Calculated properties

At the HSE06 level, Hg3ZnS4 in I-42m shows a calculated least direct gap of 1.01 eV. At the r2SCANh level, rhombohedral KSbO<sub>3</sub> (potassium metaantimonate) in R-3 shows an electronic permittivity of 2.92, a lowest optical vibration at Γ of 133 cm⁻¹ and a highest vibration at Γ, with the longitudinal shift of 689 cm⁻¹. According to r2SCANh, monoclinic BaTi<sub>6</sub>O<sub>13</sub> (barium hexatitanate) in C2/m has an electronic permittivity of 4.56, a lowest optical vibration at Γ of 46 cm⁻¹ and a highest vibration at Γ, with the longitudinal shift of 1056 cm⁻¹. According to r2SCAN+U with independent particles and r2SCAN+U's gap, at 589 nm, trigonal NiAsO<sub>3</sub> in P-31m has a birefringence at 589 nm, if that lies below the direct gap of 0.220 and a refractive index at 589 nm, if that lies below the direct gap of 2.19. At the r2SCAN level, tetragonal CdAs<sub>2</sub> (cadmium diarsenide) in I4<sub>1</sub>22 (carriers: holes, per-atom: 0.05) shows a superconducting temperature with 0.05 holes per atom in r2SCAN of 0.0 K, a superconducting temperature by anisotropic theory with 0.05 holes per atom in r2SCAN of 0.0 K, an electron-phonon coupling λ with 0.05 holes per atom in r2SCAN of 0.29 and a logarithmic mean energy of the phonons that couple with 0.05 holes per atom in r2SCAN of 10.3 meV. According to Boltzmann equation in the hybrid HSE06, hexagonal Gd<sub>3</sub>CdAlS<sub>7</sub> in P6<sub>3</sub> (temperature: 300) has a mean width of the phonons, as a share of their frequency, at 300 K by the Boltzmann equation in HSE06 of 2.75 % and a share of the lattice thermal conductivity that is tunnelling between modes at 300 K by the Boltzmann equation in HSE06 of 17.45 %. At the r2SCAN+rVV10 level, monoclinic Hg<sub>2</sub>Ge<sub>2</sub>AsP<sub>3</sub> in C2 shows a lattice thermal conductivity in its best direction at 300 K by the Boltzmann equation in r2SCAN of 2.06 W/(m K). At the Meep, on r2SCAN level, CuAu6Zn2 in P42/mnm shows a wire-grid extinction ratio at 365 nm of 19.4 dB and a wire-grid transmittance at 365 nm of 63 %. According to HSE06, tetragonal Ba<sub>4</sub>SrO<sub>5</sub> in I4/m has a calculated band gap of 3.4 eV. According to PBEsol, tetragonal MgHgS<sub>2</sub> in P-4m2 (temperature: 300) has a lattice thermal conductivity along c at 300 K by the Boltzmann equation in PBEsol of 1.60 W/(m K). According to r2SCAN+U, tetragonal CrTiTaO<sub>6</sub> in P4<sub>2</sub>nm has a largest atomic moment of 2.42 μB, a magnetisation of 0.00 T and a lead of parallel spins over the best other order of -3 meV per magnetic atom. At the r2SCAN+rVV10 level, monoclinic Pr<sub>3</sub>SbO<sub>3</sub> in C2/m shows a density of 6.57 g/cm³ and an energy above competing phases of 22 meV/atom. At the HSE06 level, orthorhombic K<sub>3</sub>InP<sub>2</sub> in Ibam shows a volume of 32 Å³ per atom. According to r2SCAN, cubic NiAsSe in P2<sub>1</sub>3 has a volume of 17 Å³ per atom. In experiments on it, the volume is 16.66 Å³/atom (diffraction). At the G0W0 with the Bethe-Salpeter equation (from r2SCAN) level, La3TbO6 in R-3 (remark: 4f levels left out) shows a calculated optical gap by G0W0 and the Bethe-Salpeter equation of 5.65 eV, an energy of the lowest direct exciton by G0W0 and the Bethe-Salpeter equation of 5.65 eV and a calculated binding energy of the exciton that the optical gap counts of 0.40 eV. According to Eliashberg theory (on r2SCAN's linear response, with PBEsol's spin-orbit correction), tetragonal Sc<sub>5</sub>Bi<sub>4</sub>Se in I4/mmm has a Sommerfeld coefficient γ in r2SCAN, with any correction for spin-orbit coupling of 10.83 mJ/(mol K²), a superconducting temperature by anisotropic Eliashberg theory in r2SCAN, with any correction for spin-orbit coupling of 7.5 K, an electron-phonon coupling λ of 0.42, a London penetration depth without defects in r2SCAN, with any correction for spin-orbit coupling of 96 nm, a product of λ and the phonons' mean square energy in r2SCAN, with any correction for spin-orbit coupling of 74 meV² and a logarithmic mean energy of the phonons that couple in r2SCAN, with any correction for spin-orbit coupling of 10.3 meV. According to r2SCAN, tetragonal CaTi<sub>4</sub>O<sub>9</sub> in P4/n has an electronic permittivity by r2SCAN of 4.12. At the r2SCAN+rVV10 level, tetragonal CdBeS<sub>2</sub> in I-42d shows a net moment of 0.0 μB per atom. At the r2SCAN+rVV10 level, monoclinic Sn<sub>3</sub>S<sub>4</sub> in C2/m shows a volume of 24 Å³ per atom. At the r2SCAN+DMFT at 600 K with a fixed double counting, paramagnetic, with an assumed rate for phonons level, orthorhombic Ni<sub>3</sub>Zn<sub>5</sub> in Cmmm (remark: with mostly assumed scattering) shows a resistivity at 600 K by DMFT of 18 μΩ cm. At the Eliashberg theory (on r2SCAN's linear response, with PBEsol's spin-orbit correction) level, rhombohedral SbSiTe3 in R3m shows a Sommerfeld coefficient γ in r2SCAN, with any correction for spin-orbit coupling of 11.08 mJ/(mol K²), a superconducting temperature by anisotropic Eliashberg theory in r2SCAN, with any correction for spin-orbit coupling of 3.8 K, an electron-phonon coupling λ of 0.87, a superconducting temperature by isotropic Eliashberg theory of 3.7 K, a spread of the superconducting gap over the Fermi surface in r2SCAN, with any correction for spin-orbit coupling of 32 % and a London penetration depth without defects in r2SCAN, with any correction for spin-orbit coupling of 98 nm. At the r2SCAN, without spin-orbit coupling, averaged at 300 K, over all directions level, monoclinic Ba<sub>2</sub>ZnTeO<sub>6</sub> in C2/m shows a mean hole mass of 2.41 mₑ. At the AMSET without the carriers' screening of phonons (r2SCAN's bands fitted to HSE06's, with spin-orbit coupling) level, orthorhombic Bi<sub>4</sub>Se<sub>3</sub>S<sub>3</sub> in Pmc2<sub>1</sub> shows a share of polar phonons in the pure crystal's scattering of holes at 600 K of 96 %, a ratio of the best axis's peak power factor with holes at 600 K by AMSET to the worst axis's at that doping of 7.8, a peak power factor with holes at 600 K by AMSET along the best axis of 3.9 μW/(cm K²), a conductivity with 10¹⁹ holes per cm³ at 600 K by AMSET of 5 S/cm and a mobility with 10¹⁹ holes per cm³ at 600 K by AMSET of 3 cm²/(V s). According to r2SCAN+rVV10, a (111)-oriented α-cadmium(II) chromate surface (spin-paired calculation) has a surface energy of 0.7 J/m². According to HSE06, CuRuO4 in Cmmm has a volume of 10 Å³ per atom. According to r2SCAN, Ho3RuC4 in Immm (remark: 4f levels left out) has a calculated band gap of 0.0 eV. According to HSE06, orthorhombic La<sub>3</sub>ScS<sub>6</sub> in Pnnm has a volume of 23 Å³ per atom. At the r2SCAN level, pseudowollastonite (monocalcium silicate) in C2/c shows an electronic permittivity of 2.73. According to HSE06, monoclinic Sr<sub>4</sub>SnN<sub>4</sub> in P2<sub>1</sub>/c (temperature: 300) has a lattice thermal conductivity along c at 300 K by the Boltzmann equation in HSE06 of 2.18 W/(m K). According to r2SCAN+rVV10, ZrO2 in Pca21 has a net moment of 0.0 μB per atom. At the r2SCAN level, a (301)-oriented tetragonal FeNi<sub>8</sub> surface in I4/mmm shows a surface energy of 2.2 J/m². According to r2SCAN, monoclinic Sc<sub>6</sub>N<sub>5</sub> in C2/m has a phonon-limited resistivity at 300 K along the best direction in r2SCAN, with any correction for spin-orbit coupling of 16.33 μΩ cm.